[r2SCAN] Na₂TiO₃ (C2/c): theoretical density = 2.96 g/cm³, ΔE vs. competing phases = -19 meV per atom, energy of cohesion = 5.22 eV atom⁻¹; vs experiment: Na2TiO3 (phase not stated): density 3.19 g/cm³
[HSE06] Ba2Cu2ZrS5 (C2/m): computed band gap E_g = 0.90 eV
[r2SCAN] GdIrH₂ (Cmcm) (remark: the magnetic order is undecided): maximum on-site magnetic moment = 6.89 μB, saturation magnetic polarisation J_s = 0.00 T, absolute DOS spin polarization at E_F = 0.0 %, FM stabilisation energy against the most favourable competing order = -4 meV per magnetic atom
[PBEsol] AgIn2 (P-3m1): theoretical density = 8.59 g/cm³, density of states at the Fermi energy = 0.32 per eV per atom
[r2SCAN] Th2Zn17 (R-3m): theoretical density = 8.63 g/cm³, ΔE vs. competing phases = -21 meV per atom, energy of cohesion = 2.20 eV atom⁻¹, density of states at the Fermi energy = 0.21 per eV per atom
[isotropic Eliashberg theory in PBEsol] Zr2TiAlH (P4/mmm): superconducting critical temperature T_c from the isotropic Eliashberg equations = 3.1 K
[r2SCAN+D4] Zn₃Te₂I₂ (Pmn2₁): heat of formation = -0.55 eV atom⁻¹
[r2SCAN] HfBeB (P-6m2): r2SCAN resistivity of a square wire of width 8 nm at 300 K = 20.4 μΩ·cm
[r2SCAN] Na₆BiTeF (I4mm): heat of formation = -1.21 eV atom⁻¹
[HSE06] LuAgTe₂ (P3m1): computed direct band gap = 2.48 eV
[PBEsol] ZrTi₂Hg (P4₂/mmc), wavelength: 633, thickness: 10: minimum ħω_p over polarizations = 3.01 eV, middle principal plasma frequency normalised by the highest = 0.89, reflectance at 633 nm = 62 %, plasmonic figure of merit −ε′/ε″ at 633 nm = 0.35, CIELAB L* = 83, CIELAB a* = 0.00
[PBEsol] Pt₂InAs (P-6m2): heat of formation = -0.37 eV atom⁻¹
[r2SCAN] Pd5Ga3 (Pbam): cell volume per atom = 14.6 A^3/atom; vs experiment: volume 14.35 Å³/atom (diffraction)
[DD-r2SCANH with spin-orbit coupling] BaTiO₃ (R3m): DD-r2SCANH minimum direct gap minus fundamental gap = 0.21 eV
[r2SCAN] Pt₄Zn₃Al (I4/mmm): phonon-limited resistivity along the most conductive direction at 300 K = 2.78 μΩ·cm, electrical resistivity anisotropy ratio (max/min) = 1.80, phonon-limited resistivity at 77 K from the Ziman formula (r2SCAN) = 0.72 μΩ·cm, temperature coefficient of resistivity (TCR) due to electron-phonon scattering at 300 K, calculated with r2SCAN = 0.36 % per K, Drude relaxation time at 300 K (r2SCAN) = 24.6 fs, r2SCAN plasma frequency = 7.11 eV
[r2SCAN] CaScCo₄Si₄ (P4/mmm): middle principal plasma frequency normalised by the highest = 0.78, red-green coordinate a* minus yellow-blue coordinate b* = 7
[isotropic Eliashberg theory in PBEsol] Ba2BiSb2 (Immm): superconducting critical temperature T_c from the isotropic Eliashberg equations = 6.5 K
[r2SCAN, averaged at 300 K] Li₈PbO₆ (R-3): average hole effective mass = 2.50 m0
[r2SCAN] ZrV₂O₆F₂ (P-3m1): theoretical density = 3.05 g/cm³, ΔE vs. competing phases = 32 meV per atom, energy of cohesion = 6.07 eV atom⁻¹
[HSE06] KBaPS₄ (Pnma): computed direct band gap = 3.30 eV
[r2SCAN+rVV10] Zr₂SnN (P6₃/mmc): total magnetic moment per atom = 0.00 Bohr magnetons per atom
[r2SCAN] K₂BeSiS₄ (C2): total magnetic moment per atom = 0.00 Bohr magnetons per atom
[r2SCAN] Pb₂BeO₃ (R32): total magnetic moment per atom = 0.00 Bohr magnetons per atom
[r2SCAN] KCrTe₂ (R-3m) (remark: the magnetic order is undecided): maximum on-site magnetic moment = 3.26 μB, saturation magnetic polarisation J_s = 0.29 T, FM stabilisation energy against the most favourable competing order = 0.0 meV per magnetic atom